Computed values

[LDA+U] C₁₄H₂₄N₂NiO₁₅P₄ (C2/c), at 4 GPa: largest single-site spin moment (m_max) = 1.711 μ_B
[r²SCAN] RuCaO₄ (I4₁/amd): largest single-site spin moment (m_max) = 1.072 μ_B, median of the optical transition energies = 5.538 eV
[PBEsol] Fe2Mg2OTe3 (P-4m2), spins parallel: largest single-site spin moment (m_max) = 2.745 μ_B, density of electronic states g(E) within roughly 0.4 eV on either side of the Fermi level = 0.960 states/eV per atom, DOS spin polarization near E_F = -61.76 %
[TASK] PrTeCl (P4/nmm): largest single-site spin moment (m_max) = 1.930 μ_B
[PBEsol] TiMnO4 (P21/c), +1% biaxial strain in the (001) plane: largest single-site spin moment (m_max) = 2.274 μ_B, energy relative to the unstrained structure = 2.387 meV per atom, ⟨σ_∥⟩ (tension positive) = 3.976 GPa
[PBEsol+SOC] Ni₇Ta (Fm3̄m) (remark: doubtful): largest single-site spin moment (m_max) = 0.243 μ_B
[HSE06] CmCl3 (P63/m), +3.6% shear strain between [11-20] and [1-100]: largest single-site spin moment (m_max) = 6.782 μ_B
[DD-RSH-CAM] V₂MnBaK₂O₈ (P3̄m1): largest single-site spin moment (m_max) = 4.675 μ_B
[optB86b-vdW+U] GdKTe₂ (R3̄m): largest single-site spin moment (m_max) = 6.880 μ_B
[SCAN] trirutile VTa₂O₆ (remark: not the ground state): largest single-site spin moment (m_max) = 2.451 μ_B, median of the optical transition energies = 2.740 eV
[mBEEF] TaFePb₂O₆ (Pmm2), +2% uniaxial strain along [001], other dimensions held (remark: not the ground state): largest single-site spin moment (m_max) = 4.125 μ_B; vs measured: unstrained TaFePb2O6 (alloy, R3m): ordered moment = 3.08 μB (for Fe, 10 K, neutron powder diffraction)
[LDA] VZrS2Se2 (P-3m1), at 2 GPa: largest single-site spin moment (m_max) = 0.730 μ_B